Computed values

* intermetallic Pt3Al (Pm-3m, #221): r²SCAN formation energy -0.72 eV atom⁻¹ [experiment: Pt3Al (P4/mbm): formation enthalpy = -280 kJ/mol (quoted from the de Boer 1988 and Pretorius 1991 compilations)]
* Sr8Ca15CrSb16 (strontium calcium chromium antimonide) (Cm, #8): HSEsol cell volume per atom 35.0 A^3/atom
* SrTiSi2O7 (Cmcm, #63): r2SCAN+rVV10 shear modulus 53 GPa, modulus of elasticity in tension 137 GPa
* Co3GaC (cobalt gallium carbide) (Pm-3m, #221): r²SCAN formation energy 0.03 eV atom⁻¹
* intermetallic V3Zn (Cmmm, #65): r²SCAN (remark: the magnetic order is undecided) net spin moment 0.00 μ_B/atom
* AgZn2GaO4 (silver zinc gallium oxide) (Pmn2_1, #31): HSE06 calculated minimum direct band gap 2.04 eV
* MgCd15Se16 (Im-3m): B3LYP formation energy -0.62 eV atom⁻¹
* MgAl2Si2 (magnesium aluminum silicide) (P-3m1, #164): r²SCAN formation energy -0.02 eV atom⁻¹